Compound, Space group, Case, Functional, Remark, Result, expt.
Cd3ZnN, Pm-3m, -, BLYP, -, incompressibility 66 GPa, -
GaBNAs, P-6m2, -, r2SCAN+D3(BJ), -, formation enthalpy 0.06 eV atom⁻¹, -
WZ indium phosphide, -, under an applied pressure of 1 GPa, GGA-PBE, -, lowest optical phonon frequency at Γ (imaginary shown as negative) 53.03 cm^-1, -
ScGa2AlO6, R3, -, GGA-PBEsol, -, static relative permittivity 15.3, -
lanthanum oxyiodide, P4/nmm, -, GGA-PBEsol, -, cell volume per atom 26.0 Å³/atom, volume = 26.12 Å³/atom (diffraction)
Ba2MnMoO6, Fm-3m, under biaxial strain of +4.5% in the (001) plane, RPBE, -, net spin moment 0.43 μ_B/atom, -
InBN2, P3m1, -, PET-OMat-S (machine-learned potential), -, lowest optical phonon frequency at Γ (imaginary shown as negative) -105.2 cm^-1, -
TaVO4, Pmn2_1, -, GGA-PBEsol, -, "near-Fermi-level density of states (DOS, window half-width ≈ 0.4 eV) 0.404 states/eV per atom; spin polarization ratio near the Fermi energy 67.82 %", -
Fe3Pt2Ni3, P-4m2, -, r²SCAN, doubtful: it includes the strain energy of another functional's geometry, formation enthalpy -0.22 eV atom⁻¹, -
hcp copper, -, under biaxial strain of +1% in the (11-20) plane, GGA-PBEsol, -, cell volume per atom 11.4 Å³/atom, unstrained Cu (Fm-3m): volume = 11.81 Å³/atom (diffraction)
Y3Sc3InN7, R3m, -, GGA-PBE, doubtful: it includes the strain energy of another functional's geometry, formation enthalpy -1.71 eV atom⁻¹, -
NaNiTi2O6, C222, -, PBE+U, -, cell volume per atom 17.9 Å³/atom, -